When the Sr(i)⁰ defect in Ru4Sn4Sr3 (I-42m, tetragonal) (periodic cell with 33 atoms) is calculated with PBEsol, the average DOS within approximately ±0.4 eV of the Fermi level is 0.691 states/eV per atom.
We ran AM05 on BaMn2Ge2 (I4/mmm) and found that its average DOS within approximately ±0.4 eV of the Fermi level is 0.671 states/eV per atom, its spin polarization around the Fermi energy is -39.33 % and its max. atomic spin moment ms is 2.245 Bohr magnetons. When it is measured, the ordered moment is 3.66 μB (for Mn, 2 K, neutron powder diffraction).
When the Ag(Cu) defect in Cu2LaO4Sb2Se2 (Fmmm, orthorhombic) (1/6 substitution) is calculated with r2SCAN (remark: doubtful: the average over energy may be far from the value at the Fermi level itself, and can even change the other way), the average DOS within approximately ±0.4 eV of the Fermi level is 0.259 states/eV per atom.
When the V(Al)⁰ defect (next to 3 Ag and 9 Al) in Ag3Al5 (P2/m, monoclinic) (periodic cell with 32 atoms) is calculated with TM, the average DOS within approximately ±0.4 eV of the Fermi level is 0.334 states/eV per atom.
When the W(Cu) defect in L12 AuCu3 (1/24 substitution) is calculated with r2SCAN, the average DOS within approximately ±0.4 eV of the Fermi level is 0.387 states/eV per atom.
We ran HSE06 on AgAl8CuW2 (P312, trigonal) and found that its average DOS within approximately ±0.4 eV of the Fermi level is 0.358 states/eV per atom.
When a neutral C interstitial in Pd6Sn2P (P31m) (27-atom cell) is calculated with N12, the average DOS within approximately ±0.4 eV of the Fermi level is 0.356 states/eV per atom.
We ran vdW-DF-cx on Ni5SiTi (P4/mmm, tetragonal) and found that its average DOS within approximately ±0.4 eV of the Fermi level is 0.405 states/eV per atom.
When AlC2MgV4 (P-6m2, hexagonal) is calculated with optB88-vdW, the average DOS within approximately ±0.4 eV of the Fermi level is 0.662 states/eV per atom.
We ran HSE06 on Ga substituting for Sn in Pt6PdSn (P4/mmm) (1 in 4) and found that its average DOS within approximately ±0.4 eV of the Fermi level is 0.707 states/eV per atom.
We ran r2SCAN on Zr substituting for Hf (6-fold site) in Hf5IrGa2 (Fmmm) (1 in 20) and found that its average DOS within approximately ±0.4 eV of the Fermi level is 0.946 states/eV per atom.
When CuIr4P3Y2 (P-4m2, tetragonal) is calculated with HSE12s, the average DOS within approximately ±0.4 eV of the Fermi level is 0.223 states/eV per atom.